We ran DFT (PBEsol) on In3AlSb4 [R3m] (+4.5% biaxial strain in the (0001) plane) and found that its strain energy is 35.69 meV atom⁻¹ and its avg. in-plane stress (+ = tension) is 3.588 GPa.
We ran PBEsol+D3(BJ) on monoclinic tin lead silicide (SnPb8Si) [Cm] and found that its cell volume per atom is 36.6 Å³/atom.
We ran WC on MgAl2CSi [P3m1] (at 3 GPa) and found that its N(E) within ~0.2 eV of EF is 0.167 states/eV per atom.
When tetragonal strontium lead titanium oxide (SrPbTi2O6) [P4/mmm] (biaxial ε∥ = +2.25%, (001) plane) is calculated with PET-MAD-S 1.6 (machine-learned potential) (remark: without LO-TO splitting), the top zone-centre optical mode is 743 cm^-1.
We ran DFT (PBEsol) on rhombohedral In2PAs [R3m] and found that its lowest zone-center optical phonon frequency (negative if imaginary) is 46.27 cm^-1.
We ran PBE+D3(BJ) on orthorhombic intermetallic La3Pb7 [Cmmm] and found that its N(E) within ~0.2 eV of EF is 0.567 states/eV per atom.
When tetragonal lead hafnium oxide (PbHfO3) [P4mm] is calculated with DFT-LDA, the effective mass of electrons is 0.31 mₑ.
When YGaAlN3 [Imm2] (+0.8% biaxial strain in the (001) plane) is calculated with PET-OMat-S (machine-learned potential), the strain energy is 1.830 meV atom⁻¹ and the avg. in-plane stress (+ = tension) is 3.227 GPa.
We ran DFT-LDA on a two-dimensional (2D) nanosheet of W2HfS3Se3 (ε_biax = +1% in plane) (remark: doubtful) and found that its ionization potential is 5.84 eV.
We ran revTPSS on orthorhombic intermetallic WMo [Cmmm] (biaxial ε∥ = -1.5%, (001) plane) and found that its cell volume per atom is 15.4 Å³/atom.
When cubic zinc manganese sulfide (ZnMn2S4) [Fd-3m] is calculated with DFT (PBEsol), the cell volume per atom is 16.3 Å³/atom.
When wurtzite MgO [P63mc] (sheared by +1.5% between the [11-20] and [1-100] axes) is calculated with DFT (PBEsol), the mean distance to the closest neighbouring atom is 1.973 Å, the min. Mg–1NN distance is 1.973 Å and the longest Mg bond length in the first coordination shell is 1.993 Å.
When orthorhombic NbTaAsP [Imm2] (biaxial ε∥ = -0.5%, (100) plane) is calculated with DFT (PBE), the a is 3.389 Å, the b-axis lattice constant is 3.415 Å, the c-axis length is 11.53 Å, the theoretical density is 9.453 g/cm³, the mean distance to the closest neighbouring atom is 2.559 Å and the min. Ta–1NN distance is 2.566 Å.
We ran DFT-LDA on tetragonal lithium indium iron oxide (Li2InFeO4) [I-4m2] (sheared by +3.6% between the [100] and [001] axes) and found that its mean distance to the closest neighbouring atom is 1.995 Å, its min. Li–1NN distance is 2.038 Å and its longest Li bond length in the first coordination shell is 2.249 Å.
We ran PET-OMAD-S (machine-learned potential) on cubic scandium arsenide (ScAs) [Fm-3m] (keeping the ScSb lattice) and found that its polycrystalline longitudinal sound velocity is 4.393 km/s, its polycrystalline transverse sound velocity is 2.775 km/s and its Debye temperature from elastic constants is 313.3 K.
When monoclinic potassium rubidium bismuth fluoride (KRbBi2F8) [P2/m] is calculated with DFT (PBEsol) (remark: doubtful), the reciprocal of the direction-averaged inverse hole effective mass is 2.925 mₑ.
When hexagonal ruthenium boride (Ru2B3) [P63/mmc] (biaxial ε∥ = -1%, (0001) plane) is calculated with DFT (r2SCAN), the cell volume per atom is 9.2 Å³/atom. Measurements on unstrained Ru2B3 (P63/mmc) find a volume of 9.36 Å³/atom (diffraction).
We ran AM05 on cubic intermetallic MnNiInSn [F-43m] and found that its N(E) within ~0.2 eV of EF is 0.510 states/eV per atom, its average vF is 4.086 10⁵ m/s, its spin polarization ratio near the Fermi energy is -11.54 % and its largest on-site spin moment is 3.550 Bohr magnetons.
When hexagonal close-packed Ir (biaxial ε∥ = -1%, (0001) plane) is calculated with MEAM (force field), the lowest zone-center optical phonon frequency (negative if imaginary) is 143.3 cm^-1.
When Al2O3 [R-3] is calculated with vdW-DF, the computed smallest valence-to-conduction band gap at the same k-point is 5.676 eV. In experiments on Al2O3 (α, R-3c), the band gap is 8.8 eV (direct).
When trigonal indium gallium aluminum nitride (In4Ga3AlN8) [P3m1] is calculated with GFN1-xTB (tight binding), the cell volume per atom is 15.0 Å³/atom.
We ran HSE06@PBE on cubic SbNa3 and found that its computed smallest valence-to-conduction band gap at the same k-point is 1.080 eV. In experiments on SbNa3 (hexagonal, Na3As type, P63/mmc), the band gap is 1.1 eV (n-type).
We ran SevenNet-l3i5 (machine-learned potential) on CsErSe4 [P4/nbm] (-0.8% uniaxial strain along [001]) (remark: not the ground state) and found that its cell volume per atom is 30.0 Å³/atom.
When monoclinic tantalum niobium nitride (Ta5NbN3) [Cm] (biaxial ε∥ = +2%, (001) plane) is calculated with MACE-MPA-0 (machine-learned potential), the strain energy is 13.08 meV atom⁻¹ and the avg. in-plane stress (+ = tension) is 7.635 GPa.